Calculated properties

PET-MAD-S 1.6 (machine-learned potential) gives Pd₇In in Fm3̄m (remark: without LO-TO splitting) a highest-frequency Γ mode without LO–TO splitting of 215 1/cm.

PET-OMat-S (machine-learned potential) gives LaGe₅ in Immm ((100)-plane biaxial strain: +0.75%) (remark: without LO-TO splitting) a highest-frequency Γ mode without LO–TO splitting of 201 1/cm.

r2SCAN meta-GGA predicts that Ba₂HgTe₂F₂ in P4̄m2 (remark: without LO-TO splitting) has a highest-frequency Γ mode without LO–TO splitting of 244 1/cm.

HSE06 hybrid DFT gives CuPt₄ in I4/m ((001)-plane biaxial strain: -1.6%) (remark: without LO-TO splitting) a highest-frequency Γ mode without LO–TO splitting of 192 1/cm.

EAM (force field) predicts that TiNiPtAl in F4̄3m (pressure: 8 GPa) (remark: without LO-TO splitting) has a highest-frequency Γ mode without LO–TO splitting of 269 1/cm.

SevenNet-0 (machine-learned potential) gives IrPdO₄ in Cmmm ((001)-plane biaxial strain: +0.75%) (remark: without LO-TO splitting) a highest-frequency Γ mode without LO–TO splitting of 642 1/cm.

HSE06 hybrid DFT gives Sr₂H₂O₂ClBr in P3m1 (remark: without LO-TO splitting) a highest-frequency Γ mode without LO–TO splitting of 3819 1/cm.

r2SCAN meta-GGA predicts that SrCaMgPAs in Cmc21 (at 0.5 GPa) (remark: without LO-TO splitting) has a highest-frequency Γ mode without LO–TO splitting of 342 1/cm.

r2SCAN meta-GGA gives SrMnCoP₂ in I4̄m2 (remark: without LO-TO splitting) a highest-frequency Γ mode without LO–TO splitting of 432 1/cm.

r2SCAN meta-GGA predicts that ordered Mg₀.₅Cd₀.₂₅Zn₀.₂₅Te in I4̄2m (remark: without LO-TO splitting) has a highest-frequency Γ mode without LO–TO splitting of 263 1/cm.

DFT (PBEsol) predicts that Y₂ZnIn in Fm3̄m ((110)-plane biaxial strain: +1.5%) (remark: without LO-TO splitting) has a highest-frequency Γ mode without LO–TO splitting of 155 1/cm.

vdW-DF2 predicts that Na₂MgSiTe₄ in I4̄2m (remark: without LO-TO splitting) has a highest-frequency Γ mode without LO–TO splitting of 320 1/cm.

DFT (PBEsol) predicts that ilmenite NiTiO₃ in R3̄ (ε = -1.5% along [0001], all other strain components zero) (remark: not the ground state; without LO-TO splitting) has a highest-frequency Γ mode without LO–TO splitting of 667 1/cm. Experiment gives unstrained NiTiO3 (R-3) a highest zone-centre phonon of 705 cm⁻¹ (powder, Raman spectroscopy).

MACE-MPA-0 (machine-learned potential) gives AlInGa2Sb3As in Cm (remark: without LO-TO splitting) a highest-frequency Γ mode without LO–TO splitting of 310 1/cm.

r2SCAN+D3(BJ) predicts that H2GaBr5 in P1 (remark: without LO-TO splitting) has a highest-frequency Γ mode without LO–TO splitting of 2395 1/cm.

HSE06 hybrid DFT predicts that SrMgPdGe₂ in I4̄m2 (remark: without LO-TO splitting) has a highest-frequency Γ mode without LO–TO splitting of 280 1/cm.

DFT (PBEsol) predicts that CoPtGe2Si2 in R-3m (remark: without LO-TO splitting) has a highest-frequency Γ mode without LO–TO splitting of 317 1/cm.

optPBE-vdW gives CaIr₃B in Pm3̄m (remark: without LO-TO splitting) a highest-frequency Γ mode without LO–TO splitting of 556 1/cm.

r2SCAN+rVV10 predicts that CaTlSeCl in R3m (constrained to the CaTlSeBr lattice) (remark: without LO-TO splitting) has a highest-frequency Γ mode without LO–TO splitting of 221 1/cm.

DFT (PBEsol) predicts that ordered Mg₀.₂₅Cd₀.₇₅S in P3m1 (+3% uniaxial deformation along [0001]) (remark: without LO-TO splitting) has a highest-frequency Γ mode without LO–TO splitting of 349 1/cm.

DFT (PBEsol) predicts that RbBe₂F₅ in C2 (sheared by +3% between the [010] and [100] axes) (remark: without LO-TO splitting) has a highest-frequency Γ mode without LO–TO splitting of 951 1/cm.

Stillinger-Weber (force field) predicts that ordered Hg₀.₃₇₅Zn₀.₆₂₅S₀.₆₂₅Se₀.₃₇₅ in P3m1 ((0001)-plane biaxial strain: -2.4%) (remark: without LO-TO splitting) has a highest-frequency Γ mode without LO–TO splitting of 458 1/cm.

DFT (PBEsol) gives CsKSe in P4/nmm (remark: without LO-TO splitting) a highest-frequency Γ mode without LO–TO splitting of 147 1/cm.

HSEsol predicts that RhPt₃Zn₄ in P4/mmm (remark: without LO-TO splitting) has a highest-frequency Γ mode without LO–TO splitting of 240 1/cm.

r2SCAN meta-GGA predicts that La4SnSe3 in I4/mmm (+1.6% uniaxial strain along [100], other dimensions held) (remark: without LO-TO splitting) has a highest-frequency Γ mode without LO–TO splitting of 172 1/cm.

PET-MAD-S 1.6 (machine-learned potential) gives GaAl₆As₅Sb₂ in R3m (remark: without LO-TO splitting) a highest-frequency Γ mode without LO–TO splitting of 377 1/cm.

DFT (PBEsol) gives MgCdS2 in P3m1 (-3% uniaxial strain along [1-100], other dimensions held) (remark: without LO-TO splitting) a highest-frequency Γ mode without LO–TO splitting of 348 1/cm.

Stillinger-Weber (force field) predicts that Cd₃Hg₃Se₅Te in P3m1 ((101̄0)-plane biaxial strain: -1%) (remark: without LO-TO splitting) has a highest-frequency Γ mode without LO–TO splitting of 254 1/cm.

rVV10 predicts that Hf₂SnS₆ in P3̄m1 (remark: without LO-TO splitting) has a highest-frequency Γ mode without LO–TO splitting of 339 1/cm.

r2SCAN meta-GGA gives Ru2CuAl in Fm-3m (remark: without LO-TO splitting) a highest-frequency Γ mode without LO–TO splitting of 337 1/cm.

r2SCAN meta-GGA gives Ni₂CuIn in P4/mmm (remark: without LO-TO splitting) a highest-frequency Γ mode without LO–TO splitting of 249 1/cm.

PET-OMAD-S (machine-learned potential) gives BaPdCuGa in R3m ((0001)-plane biaxial strain: +3%) (remark: without LO-TO splitting) a highest-frequency Γ mode without LO–TO splitting of 170 1/cm.